Bulk modulus, by material and method

### Ruddlesden–Popper SrDy2Al2O7
| source | value | notes |
|---|---|---|
| DFT (r2SCAN) | 193 GPa | calculated |
| experiment | 188 GPa | polycrystal, sound velocity |

### CaCu3Ti4O12 (Im-3)
| source | value | notes |
|---|---|---|
| DFT (r2SCAN) | 228 GPa | calculated |
| r2SCAN+U | 227 GPa | calculated |
| hybrid DFT (HSE06) | 232 GPa | calculated |
| DFT (PBEsol) | 223 GPa | calculated |
| experiment | 212 GPa | powder, energy-dispersive X-ray diffraction to 46 GPa at room temperature |

### stibnite (Sb2S3) (Pnma)
| source | value | notes |
|---|---|---|
| DFT (r2SCAN) | 21 GPa | calculated |
| experiment | 26.9 GPa | - |
| experiment | 27.2 GPa | 300 K, synchrotron powder XRD |

### YbVO4 (I41/amd)
| source | value | notes |
|---|---|---|
| DFT (r2SCAN) | 146 GPa | calculated |
| DFT (PBEsol) | 153.4 GPa | calculated |
| hybrid DFT (HSE06) | 153.8 GPa | calculated |
| PET-OMat-S (machine-learned potential) | 135.8 GPa | calculated |
| experiment | 141 GPa | powder, high-pressure X-ray diffraction in methanol-ethanol |

### rutile (TiO2)
| source | value | notes |
|---|---|---|
| PBE0 | 242 GPa | calculated |
| hybrid DFT (HSE06) | 241 GPa | calculated |
| DFT (PBEsol) | 227.3 GPa | calculated |
| PET-OMAD-S (machine-learned potential) | 217.8 GPa | calculated |
| DFT (r2SCAN) | 235 GPa | calculated |
| experiment | 211.5 GPa | rutile, adiabatic |
| experiment | 224 GPa | rutile |

### EuRhGe3 (I4mm)
| source | value | notes |
|---|---|---|
| DFT (r2SCAN) | 96.2 GPa | calculated |
| experiment | 73 GPa | powder, synchrotron XRD in helium |

### B3 BeTe
| source | value | notes |
|---|---|---|
| r2SCAN0 | 61.6 GPa | calculated |
| PBE0 | 60.6 GPa | calculated |
| DFT (LDA) | 64.61 GPa | calculated |
| DFT (r2SCAN) | 59 GPa | calculated |
| vdW-DF3-opt2 | 58.8 GPa | calculated |
| experiment | 66.8 GPa | - |

### orthorhombic-I ZrO2 (Pbca)
| source | value | notes |
|---|---|---|
| DFT (PBEsol) | 220 GPa | calculated |
| r2SCAN+rVV10 | 227 GPa | calculated |
| DFT (r2SCAN) | 225 GPa | calculated |
| experiment | 220 GPa | high-pressure orthorhombic-I, powder, isothermal, zero-pressure value from 10-25 GPa data, derivative assumed 5, static compression |
| experiment | 290 GPa | OI |